Calculated properties

Q: What does revTPSS give for ZrGeSi2O8 [P3m1]?
A: The conduction-band effective mass is 0.72 mₑ.

Q: What does MACE-MPA-0 (machine-learned potential) give for ZrNbN2 [P4/mmm]?
A: The single-crystal elastic constant C44 is 58.41 GPa, the Poisson's ratio (Voigt–Reuss–Hill average) is 0.354, the speed of sound (longitudinal, polycrystalline) is 7.430 km s⁻¹, the polycrystalline transverse sound velocity is 3.535 km s⁻¹ and the ΘD (elastic) is 522.4 K.

Task: estimate the PET-OMat-S (machine-learned potential) result for MgAl3 [Cmmm] (remark: without LO-TO splitting).
Answer: maximum zone-center phonon frequency (no LO-TO splitting) 315 1/cm

Q: What does SevenNet-0 (machine-learned potential) give for Co2NiSi6 [P-3m1]?
A: The formation enthalpy is -0.45 eV atom⁻¹.

In the lab, WTe2 (1T') shows a band gap of 0.06 eV (monolayer, film, epitaxial, approximate, spin-orbit gap, STS and ARPES).
Task: estimate the HSE06@PBE result for WTe2 [R3m].
Answer: calculated band gap 1.24 eV

Task: estimate the DFT-PBE result for CsRbPtCl3Br3 [R3m].
Answer: atomic volume 33.9 A^3/atom

Task: estimate the SCAN result for W2Mo [P-3m1] (-1.5% biaxial strain in the (0001) plane).
Answer: average DOS within approximately ±0.2 eV of the Fermi level 0.445 states/eV per atom and mean Fermi velocity ⟨vF⟩ 8.609 10⁵ m/s

Task: estimate the PET-MAD-S 1.6 (machine-learned potential) result for ordered Ga0.5In0.5N [R-3m] (-1.2% biaxial strain in the (0001) plane).
Answer: atomic volume 10.8 A^3/atom

Q: What does DFT-PBE give for Cr4AlC3 [P6_3/mmc]?
A: The unit cell dimension a is 2.893 Å and the length of lattice vector c is 22.05 Å.

In the lab, CoSi2 (Fm-3m) shows a Young's modulus of 160 GPa, a C11 of 225 GPa (single crystal, 298 K, ultrasonic), a C12 of 138 GPa (single crystal, 298 K, ultrasonic) and a C44 of 84 GPa (single crystal, 298 K, ultrasonic).
Task: estimate the SevenNet-l3i5 (machine-learned potential) result for CaF2-type CoSi2.
Answer: Hill shear modulus 32.97 GPa, Hill-averaged Young's modulus 93.29 GPa, single-crystal elastic constant C11 202.6 GPa, single-crystal elastic constant C12 171.6 GPa and single-crystal elastic constant C44 54.31 GPa

Q: What does DFT (LDA) give for Pd2HgNiO4 [C2/m]?
A: The average DOS within approximately ±0.2 eV of the Fermi level is 0.446 states/eV per atom.

Q: What does DFT-PBE give for ordered HgSe0.5Te0.5 [R-3m] (on the lattice of Cd2SeTe)?
A: The average DOS within approximately ±0.2 eV of the Fermi level is 0.602 states/eV per atom and the mean Fermi velocity ⟨vF⟩ is 5.996 10⁵ m/s.

Task: estimate the DFT-PBEsol result for dhcp Al [P63/mmc] (+2% biaxial strain in the (0001) plane).
Answer: average DOS within approximately ±0.2 eV of the Fermi level 0.415 states/eV per atom, mean Fermi velocity ⟨vF⟩ 12.82 10⁵ m/s, strain energy 6.321 meV/atom and avg. in-plane stress (+ = tension) 2.706 GPa

Task: estimate the DFT-PBEsol result for ordered SnS1.75Se0.25 [R3m].
Answer: formation enthalpy -0.44 eV atom⁻¹

Q: What does r²SCAN+D3(BJ) give for In3GaSe3S [P3m1]?
A: The calculated Eg^dir is 0.965 eV.

Q: What does optB88-vdW give for VAsBr [P3m1] (+1% uniaxial strain along [1-100])?
A: The magnetic moment is 0.27 μ_B/atom.

In the lab, HgBr (I4/mmm) shows a formation enthalpy of -206.9 kJ/mol for Hg2Br2 (compiled standard thermodynamic table).
Q: What does r²SCAN+D3(BJ) give for HgBr [I4/mmm]?
A: The formation enthalpy is -0.63 eV atom⁻¹.

Task: estimate the DFT-PBE result for Na2TaNbP4 [C2/m].
Answer: calculated band gap 0.00 eV

Task: estimate the DFT-PBEsol result for MnRhB2P2 [Pm].
Answer: average DOS within approximately ±0.2 eV of the Fermi level 0.371 states/eV per atom, degree of spin polarisation around EF 16.02 % and maximum site-projected spin moment 1.476 Bohr magnetons

Task: estimate the DFT-PBEsol result for ScInO3 [R3c] (+0.75% biaxial strain in the (10-10) plane).
Answer: conduction-band effective mass 0.39 mₑ

Q: What does PBE+D3 give for ordered Ga0.5Al0.5Sb [P-4m2]?
A: The atomic volume is 29.7 A^3/atom.

Q: What does r²SCAN+D4 give for willemite-II Si3N4 (+3.38% shear strain between [001] and [110]) (remark: doubtful)?
A: The hole conductivity effective mass (directional harmonic mean) is 1.231 mₑ.

Q: What does DFT-r2SCAN give for SiGe [P-6m2] (-1.6% biaxial strain in the (0001) plane) (remark: doubtful)?
A: The static dielectric constant is 12.6.

Task: estimate the PBE+U result for Cs5Ni2FeO6 [I-42d].
Answer: unit cell dimension a 8.850 Å and length of lattice vector c 16.15 Å

As measured, ZrO2 (P42/nmc) has a band gap of 5.8 eV (tetragonal).
Q: What does GW (G0W0 from PBE) give for ZrO2 [P42/nmc]?
A: The calculated band gap is 5.53 eV.

Task: estimate the GFN1-xTB (tight binding) result for Si4GeSn3 [R3m] (+1.6% biaxial strain in the (0001) plane).
Answer: strain energy 3.626 meV/atom and avg. in-plane stress (+ = tension) 1.330 GPa

Task: estimate the DFT-PBE result for HfTaV4 [R-3m] (-4.5% biaxial strain in the (11-20) plane, other dimensions held).
Answer: strain energy 76.14 meV/atom and avg. in-plane stress (+ = tension) -19.16 GPa

Q: What does DFT-PBE give for PbSnSeTe [R3m] (-2.4% biaxial strain in the (0001) plane)?
A: The atomic volume is 30.6 A^3/atom.

Q: What does DFT-PBEsol give for GdMnInO4 [I4mm] (on the lattice of GdCuInO4)?
A: The magnetic moment is 1.49 μ_B/atom.

Q: What does DFT-PBE give for YSc2AlN4 [I4/mmm]?
A: The unit cell dimension a is 4.616 Å, the length of lattice vector c is 8.837 Å, the ρ is 4.617 g/cc and the mean nearest-neighbour (NN) spacing is 2.155 Å.

Task: estimate the DFT-PBE result for an isolated sheet of ordered CdS0.5Se0.5.
Answer: average two-dimensional elastic modulus E2D 56.49 N/m

Task: estimate the DFT-PBE result for PtNiGeSi [Pmn2_1] (+0.8% biaxial strain in the (100) plane).
Answer: atomic volume 14.8 A^3/atom